DFT results

1. Al3TiNiCoRh2 (No. 38): PBEsol average volume per atom 12.8 Å^3/atom
2. AlIn3O6 (No. 146): B3LYP calculated electronic band gap 3.75 eV
3. Bi2O2Se (bismuth oxyselenide) (No. 139): LDA unit-cell parameter a 3.847 Å, cell length c 12.04 Å, calculated density 9.857 g/cm^3, mean distance to the closest neighbouring atom 2.487 Å, shortest interatomic distance 2.300 Å; vs expt.: a = 3.886, c = 12.207 Å (high-resolution X-ray diffraction)
4. (11-20) Zn2BeS3 surface (No. 156), film thickness 3.7 Å: HSE06@PBE ionization energy 7.20 eV
5. (010) ferroelectric orthorhombic zirconia surface, film thickness 15.3 Å: r2SCAN surface formation energy 1.93 J/m2; vs expt.: ZrO2 (monoclinic, P21/c): mean surface energy 2.9 J/m² (surface enthalpy, hydrated surface, averaged over facets, calorimetry on nanoparticles)
6. GeSiO3 (No. 148), sheet, layer number N = 1: HSE06@PBE calculated direct band gap 5.746 eV
7. Y2Se3 (R-3m), sheet, 1 layer: LDA cleavage energy 0.18 J/m2
8. PtHfSi2 (No. 26), V_Si^{0} (next to 4 Hf, 2 Pt and 4 Si), simulation box of 32 atoms: r2SCAN average outward relaxation of the first-neighbor shell around the defect -0.037 Å, maximum host-atom displacement 0.095 Å
9. (100) LiCsTeO4 surface (No. 82), film thickness 9.1 Å: PBE electron affinity χ 4.12 eV
10. (010) AlTa surface (No. 65), film thickness 14.8 Å: PBEsol calculated electronic band gap 0.00 eV; vs expt.: bulk AlTa (phase not stated): band gap 0 eV (metallic, no gap)
11. (11-20) wurtzite zinc telluride surface, film thickness 4.3 Å: BLYP electron affinity χ 2.07 eV; vs expt.: ZnTe (F-43m): electron affinity 3.5 eV (approximate value)
12. (001) MoPt2-type Ni2V surface, film thickness 15.0 Å: r2SCAN mean density of states in a window of roughly ±0.2 eV centred on E_F 1.057 states/eV per atom
13. La2Co3 (Cmce), (110) surface, 6.4 Å film: PBEsol E_vac − E_F 3.10 eV
14. diamond cubic Si (Fd-3m), Al substituting for Si, 6.25% Al: PBEsol calculated largest spacing between adjacent energy levels near the Fermi level 0.242 eV, calculated occupied-unoccupied gap 0.000 eV; vs expt.: undoped Si (Fd-3m): band gap 1.11 eV (300 K)
15. GeSb2Se4, neutral Se-on-Ge antisite in a sheet, 28-atom cell: PBE (remark: doubtful) ionization energy 4.69 eV
16. (10-10) wurtzite aluminum arsenide surface, film thickness 6.9 Å: r2SCAN mean distance to the closest neighbouring atom 2.396 Å, film thickness t from the outermost nuclear positions 5.096 Å, shortest interatomic distance 2.354 Å
17. Nb2Ta2TiHfC6 (No. 156), Mo_Hf, on 1 of 4 sublattice sites: r2SCAN mean density of states in a window of roughly ±0.4 eV centred on E_F 0.311 states/eV per atom
18. MoHfN2 (No. 187), V_N^{0} (next to 2 Hf and 3 Mo), simulation box of 32 atoms: PBEsol mean density of states in a window of roughly ±0.4 eV centred on E_F 0.465 states/eV per atom
19. Y2GaAlN4 (Cm): HSE06@PBE calculated electronic band gap 2.41 eV
20. (110) PdCs2F6 surface (No. 225), film thickness 12.6 Å: r2SCAN ionization energy 7.57 eV
21. LiCu2Cd (P63/mmc): PBEsol calculated electronic band gap 0.00 eV
22. AlGa3In2As6 (No. 8): PBEsol (remark: doubtful: the gap is so narrow that the bands may be inverted) electron effective mass 0.02 mₑ
23. Zn2CdMg2O5 (No. 160): SevenNet-0 (machine-learned potential) bulk modulus K 112 GPa
24. LiKTe (No. 129), As_Te, -1% biaxial strain in the (001) plane, 1/8 doping: MACE-MPA-0+D3(BJ) (machine-learned potential) substitution energy 2.01 eV